Calculated properties

Crystal & Symmetry & Case & measured & Method & Remark & Result \\
\hline
CrMnAsP & Pm & 1 + 1 superlattice & - & DFT (PBEsol) & - & density of states within about 0.4 eV of the Fermi level 0.710 states/eV per atom; spin polarisation near the Fermi level 4.24 %; largest spin moment on one atom 1.952 μB \\
MoAl5 & P6322 & - & - & mBEEF & - & density of states within about 0.4 eV of the Fermi level 0.185 states/eV per atom \\
MoNi3 & P63/mmc & - & - & HSE06 hybrid DFT & - & density of states within about 0.4 eV of the Fermi level 0.659 states/eV per atom \\
Co3Ni3Cu2 & Pmm2 & 1 + 1 superlattice & - & r2SCAN-L & - & density of states within about 0.4 eV of the Fermi level 1.045 states/eV per atom; spin polarisation near the Fermi level -68.32 %; largest spin moment on one atom 1.737 μB \\
Mg2PdAl & P63/mmc & - & - & HSE06 hybrid DFT & - & density of states within about 0.4 eV of the Fermi level 0.270 states/eV per atom \\
Ba2Co3Rh3Pb4 & P6/mmm & 1 + 1 superlattice & - & DFT (PBEsol) & doubtful & density of states within about 0.4 eV of the Fermi level 0.906 states/eV per atom; spin polarisation near the Fermi level -37.28 %; largest spin moment on one atom 0.499 μB \\
ordered Hf0.5Ti0.5CoB3 & C2/m & 2 + 2 superlattice & - & DFT (PBEsol) & - & density of states within about 0.4 eV of the Fermi level 0.273 states/eV per atom \\
Ti4V & I4/m & - & - & DFT (PBEsol) & - & density of states within about 0.4 eV of the Fermi level 1.878 states/eV per atom \\
Ag2Ga & Cmcm & - & - & HSEsol & - & density of states within about 0.4 eV of the Fermi level 0.237 states/eV per atom \\
TiZnGa & P63/mmc & - & - & HSEsol & - & density of states within about 0.4 eV of the Fermi level 0.284 states/eV per atom \\
A15 Ta3Ge & Pm-3n & - & - & r2SCAN meta-GGA & - & density of states within about 0.4 eV of the Fermi level 0.900 states/eV per atom \\
MnCoFe2 & P4/mmm & 1 + 1 superlattice & - & r2SCAN meta-GGA & - & density of states within about 0.4 eV of the Fermi level 0.583 states/eV per atom; spin polarisation near the Fermi level 37.77 %; largest spin moment on one atom 2.719 μB \\
rock-salt MnO & - & - & ordered moment 4.55 μB (rhombohedrally distorted rocksalt, antiferromagnetic, for Mn, 7.7 K, neutron powder diffraction) & r2SCAN meta-GGA & not the ground state & density of states within about 0.4 eV of the Fermi level 0.146 states/eV per atom; spin polarisation near the Fermi level 85.42 %; largest spin moment on one atom 4.545 μB \\
YSc2Pd3 & P4/mmm & - & - & DFT (PBEsol) & - & density of states within about 0.4 eV of the Fermi level 0.694 states/eV per atom \\
Ti6InSn & Pmm2 & 1 + 1 superlattice & - & r2SCAN meta-GGA & - & density of states within about 0.4 eV of the Fermi level 1.009 states/eV per atom \\
Sc2NiPd & P4/mmm & 1 + 1 superlattice & - & OFR2 & - & density of states within about 0.4 eV of the Fermi level 0.677 states/eV per atom \\
Nb2Ru4TiAl & P4/mmm & 1 + 1 superlattice & - & DFT (PBEsol) & doubtful: the average over energy may be far from the value at the Fermi level itself, and can even change the other way & density of states within about 0.4 eV of the Fermi level 0.669 states/eV per atom \\
Heusler MnFe2Si & - & - & - & DFT (PBEsol) & - & density of states within about 0.4 eV of the Fermi level 0.822 states/eV per atom; largest spin moment on one atom 2.429 μB; magnetocrystalline anisotropy (positive for an easy axis) 0.000 meV/atom; magnetocrystalline anisotropy per volume (positive for an easy axis) 0.000 MJ/m³; orbital moment of the most magnetic element 0.014 μB \\
PdRu & P-6m2 & 1 + 1 superlattice & - & DFT (PBEsol) & - & density of states within about 0.4 eV of the Fermi level 1.374 states/eV per atom \\
Sc4Ag2MgCu & Amm2 & 1 + 1 superlattice & - & DFT-LDA & - & density of states within about 0.4 eV of the Fermi level 0.993 states/eV per atom \\
BaSb2 & P21/m & - & - & MS-PBEl & - & density of states within about 0.4 eV of the Fermi level 0.198 states/eV per atom \\
Mg2TaPd3 & P4/mmm & - & - & r2SCAN+SOC & - & density of states within about 0.4 eV of the Fermi level 0.439 states/eV per atom \\
MnFeNi4Si2 & P4/mmm & - & - & vdW-DF-cx & - & density of states within about 0.4 eV of the Fermi level 0.823 states/eV per atom; spin polarisation near the Fermi level -36.80 %; largest spin moment on one atom 2.859 μB \\
CeCuOS & P4/nmm & - & - & SCAN+rVV10 & - & density of states within about 0.4 eV of the Fermi level 0.515 states/eV per atom; spin polarisation near the Fermi level 97.79 %; largest spin moment on one atom 0.868 μB \\